Formula & Symmetry & System & Functional & Remark & Result & measured \\
\hline
Sb4Se2STe3 & P1, no. 1 & - & PET-OMAD-S+D3(BJ) (machine-learned potential) & - & volume 27 Å³/atom & - \\
CdAu & R-3m, no. 166 & - & PET-MAD-S 1.6 (machine-learned potential) & doubtful: it relaxed to a cell whose proportions differ from the given one's by over 8% & volume 19 Å³/atom & CdAu (Pm-3m): volume 18.30 Å³/atom (diffraction) \\
NbHfO4(100) surface & Pmmn, no. 59 & 5.4 Å thick film & GGA-PBE & - & work function φ 3.3 eV & - \\
TaTiLaO6 & P312, no. 149 & - & optB86b-vdW & doubtful: it includes the strain energy of another functional's geometry & heat of formation -3.4 eV/atom & - \\
wurtzite aluminum nitride(10-10) surface & - & 13.5 Å thick film & HSE06@PBE & - & calculated band gap 3.9 eV & bulk AlN (hexagonal, P63mc): band gap 6.3 eV \\
beta-germanium nitride(0001) surface & - & 7.7 Å thick film & r2SCAN meta-GGA & - & IP 6.2 eV & - \\
Ta12Ga3Ge & Fm-3 & - & GGA-PBE & - & volume 17 Å³/atom & - \\
CdZnS2 & P3m1 & (11-20) surface, 3.9 Å film & GLLB-SC & - & calculated band gap 4.7 eV & - \\
cobalt aluminide & - & (110)-oriented slab, approximately 8 Å thick, with Ru on the outermost Al sites & GGA-PBEsol & - & nearest-neighbor distance averaged over all atoms 2.445 angstrom; distance between the outermost atomic planes 6.074 angstrom; first-neighbor distance from a substitutional site to the film's host atoms 2.451 angstrom & - \\
BiPb(110) surface & P4/mmm, no. 123 & 4.9 Å thick film & GGA-PBE & doubtful: it includes the strain energy of another functional's geometry & E_surf 0.2 J/m^2 & - \\
Al2GaAsSb2 & Imm2, no. 44 & - & r2SCAN meta-GGA & - & harmonic average of the effective mass of holes over crystal directions 0.163 m₀ & - \\
sodium yttrium oxide(11-20) surface & R-3m, no. 166 & 5.1 Å thick film & DFT-LDA & - & electron affinity χ 2.3 eV & - \\
TiHfSe4 & P-3m1, no. 164 & Sb_Ti center, sublattice concentration 1/4 & MACE-MPA-0 (machine-learned potential) & doubtful: it includes the strain energy of another functional's geometry & energy of substitution 2.7 eV & - \\
Au4MnSc(010) surface & C2/m, no. 12 & 7.2 Å thick film & DFT-LDA & - & calculated band gap 0.0 eV & - \\
LiBGeO4(100) surface & I-4, no. 82 & 4.5 Å thick film & GGA-PBEsol & - & IP 7.2 eV & - \\
MgZn2O3 & Cmc21 & (010) surface, 17.0 Å film & r2SCAN meta-GGA & - & electron affinity χ 4.3 eV & - \\
wurtzite ZnS & P63mc & (10-10) surface, 9.8 Å film & GGA-PBE & doubtful: it includes the strain energy of another functional's geometry & E_surf 0.5 J/m^2 & - \\
Al2GaInN4(100) surface & I-4, no. 82 & 4.6 Å thick film & SevenNet-l3i5 (machine-learned potential) & - & E_surf 1.9 J/m^2 & - \\
iron(001) surface & Fm-3m, no. 225 & 3.4 Å thick film & GGA-PBEsol & doubtful & magnetic moment 2.7 μ_B/atom & - \\
WO2 & R3m & sheet, 4 layers & r2SCAN meta-GGA & - & electron affinity χ 5.3 eV & - \\
CrZrCN & P3m1, no. 156 & - & GGA-PBEsol & - & a 3.019 angstrom; c-axis lattice parameter 5.396 angstrom; density 6.600 g cm⁻³; nearest-neighbor distance averaged over all atoms 2.136 angstrom; separation of the closest pair of atoms 2.067 angstrom & - \\
MgZnSe2 & R3m & (11-20) surface, 10.2 Å film & PBEsol+D3(BJ) & - & IP 5.9 eV & - \\
LiAlO2 & P41212 & (001) surface, 6.3 Å film & GGA-PBEsol & - & E_surf 1.7 J/m^2 & - \\
Al4GaP5 & R3m, no. 160 & - & PET-OMAD-S (machine-learned potential) & - & heat of formation -0.5 eV/atom & - \\
MoW3(0001) surface & R-3m, no. 166 & 5.5 Å thick film & r2SCAN meta-GGA & doubtful: it includes the strain energy of another functional's geometry & E_surf 3.7 J/m^2 & - \\
MnNi3Al4 & P4/mmm & - & GGA-PBEsol & - & heat of formation -0.6 eV/atom & - \\
AlGaInAs3(100) surface & Imm2, no. 44 & 4.1 Å thick film & DFT-LDA & doubtful: it includes the strain energy of another functional's geometry & E_surf 0.7 J/m^2 & - \\
Sn2S3Se & Imm2, no. 44 & Al_Sn center (next to 5 S and 1 Se), 12.5% Al doping & PBE0 & doubtful & net spin magnetization integrated over the cell 0.000 μ_B; largest single-site spin moment (m_max) 0.002 μ_B & - \\
GeBiSbTe4 & - & neutral V_Te center (next to 3 Bi and 3 Ge) in a sheet, periodic cell with 28 atoms & DFT-LDA & doubtful & electron affinity χ 5.0 eV & - \\
Ga6MnLa2 & Fm-3m, no. 225 & - & GGA-PBEsol & - & heat of formation -0.6 eV/atom & - \\
WC-type niobium nitride(11-20) surface & - & 8.9 Å thick film & r2SCAN meta-GGA & - & DOS within ~0.2 eV of EF 0.524 states/eV per atom & - \\
SiGe3 & Cm & - & GGA-PBEsol & - & volume 23 Å³/atom & - \\